DFT results

At the r2SCAN level, BaSrGa2Ge2 (space group P4mm) shows a density of electronic states g(E) within roughly 0.2 eV on either side of the Fermi level of 0.315 states/eV per atom, an intraband plasma frequency ωp (isotropic average) of 4.970 eV, a ħω_p,ab of 6.048 eV, a Drude plasma energy ħω_p along the c axis of 0.972 eV, a direction-averaged ρλ of 21.37 10⁻¹⁶ Ω m² and a ρλ perpendicular to the c-axis of 14.80 10⁻¹⁶ Ω m². At the r2SCAN level, La2CrCoO6 (space group R-3) (remark: doubtful: the run may have ended in a false, metastable or unconverged electronic or spin state) shows a maximum zone-centre vibrational frequency of the computational cell of 668.0 cm⁻¹ and a maximum local spin moment of 2.975 Bohr magnetons. According to AM05+U, epsilon-titanium monoxide ((10-10)-plane biaxial strain: -2.4%) has an atomic volume of 10.3 Å3/atom. Measurements on unstrained TiO (Fm-3m) find a volume of 9.11 Å³/atom (diffraction). At the r2SCAN level, MgZrPdAl (space group F-43m) shows a mass density of 5.779 g cm⁻³, a mean nearest-neighbor separation of 2.853 Å, a lattice parameter a of 6.589 Å and an average nearest-neighbor distance at the 8-coordinate Al site of 2.853 Å. At the PBEsol level, ZrTiSe4 (space group P-1) shows an E_form of -1.16 eV/atom. At the PBEsol level, Sc3MgO (space group Pm-3m) shows a density of electronic states g(E) within roughly 0.2 eV on either side of the Fermi level of 0.558 states/eV per atom, a Voigt–Reuss–Hill shear modulus of 66.46 GPa, a VRH-averaged elastic modulus E of 160.4 GPa, a C11 of 163.7 GPa, a C12 of 54.97 GPa and a C44 of 76.02 GPa. At the MACE-MPA-0 (machine-learned potential) level, Ti2V3Fe (space group R-3m) (remark: doubtful: it relaxed to a cell whose proportions differ from the given one's by over 8%) shows a bulk modulus of 151 GPa. According to SCAN+rVV10, TlInCl4Br2 (space group P1) has an average electron effective mass of 0.71 m0.